Calculated properties

When Ni(C2H3N)2Br2·4H2O (P21/c) is calculated with r2SCAN+rVV10, the average volume per atom is 11.2 Å³ per atom. In experiments on it, the volume is 11.73 Å³/atom (153 K, diffraction).

When a (001)-oriented surface of AuSc<sub>2</sub> (Pnma) is calculated with DFT-PBEsol, the surface energy σ is 1.53 J/m^2.

We ran DFT (r2SCAN) on a (100)-oriented surface of Nb<sub>5</sub>Ge<sub>4</sub> (Pnma) and found that its surface energy σ is 1.62 J/m^2.

We ran r2SCAN+rVV10 on Sb<sub>2</sub>SiTe<sub>4</sub> (R-3m) (remark: no self-trapped carrier was found) and found that its self-trapping energy of the hole polaron is 0.00 eV.

When a (021)-oriented surface of Al<sub>4</sub>Gd<sub>4</sub>O<sub>11</sub> (Pm) is calculated with DFT (r2SCAN), the surface energy σ is 1.58 J/m^2.

We ran DFT (r2SCAN) on a (111)-oriented surface of AlMn<sub>8</sub>Zr<sub>2</sub>Hf (Cm) and found that its surface energy σ is 1.98 J/m^2.

When Al<sub>2</sub>InP<sub>3</sub> (Imm2) is calculated with DFT (r2SCAN), the modulus of elasticity in shear is 45 GPa and the Young's modulus is 115 GPa.

We ran the study of adsorption in HSE06+D4 (starting from r2SCAN's structures) on a (10-10)-oriented surface of Be<sub>3</sub>SrO<sub>4</sub> (P-62c) and found that its ΔE<sub>ads</sub>(NH<sub>3</sub>) at the HSE06-D4 level is -0.97 eV.